Compound, Space group, System, Theory, Remark, Result, experiment
calcite-type FeBO3, R-3c, -, r2SCAN+U, -, surface V_O formation energy 2.18 eV, -
MgPtO3, "R-3, #148", -, G0W0 with the Bethe-Salpeter equation (from r2SCAN), "estimated for the indirect exciton, with the direct one at 3.02 eV", theoretical optical bandgap at the G0W0/BSE level 2.90 eV, -
Sr16AlRh7Ta8O48, I4/m, (100) surface, DFT-r2SCAN, -, surface energy per unit area 1.57 J m-2, -
TiMo3As4, Pm, (10-1) surface, RPBE, -, adsorption energy of atomic hydrogen at the GGA-RPBE level -0.63 eV; ΔE_OH* (RPBE) -1.44 eV; DFT-RPBE adsorption energy of atomic hydrogen minus that of OH 0.82 eV, -
kesterite AgCuZnSnSe4, -, -, r2SCAN+rVV10, -, theoretical density 5.73 g/cm³; energy above the lowest-energy combination of other phases 20 meV/atom; cohesive energy of the solid 3.32 eV/atom, -
Re2Al(105) surface, "I4/mmm, #139", -, RPBE, -, work function Φ 4.43 eV, -
In2GeSe4, "I222, #23", "neutral Se vacancy, at the Se-rich extreme", r2SCAN+rVV10, -, formation enthalpy 1.69 eV, -
Sr2CuO4, I4/mmm, -, r2SCAN+rVV10, -, ΔEf -2.09 eV/atom, -
Zn12GeSi5O24, "P1, #1", -, r2SCANh, -, magnetic moment per atom 0.00 μB/atom, -
Hg3O2Cl2, "P2_1/c, #14", -, DFT-r2SCAN, -, volume per atom 19.8 Å³ per atom, volume 19.73 Å³/atom (diffraction)
CuHg2BS4, "I-4, #82", -, DFT-r2SCAN, -, magnetic moment per atom 0.00 μB/atom, -
double perovskite Ca2MnReO6, -, -, DFT-r2SCAN, -, volume per atom 11.7 Å³ per atom, -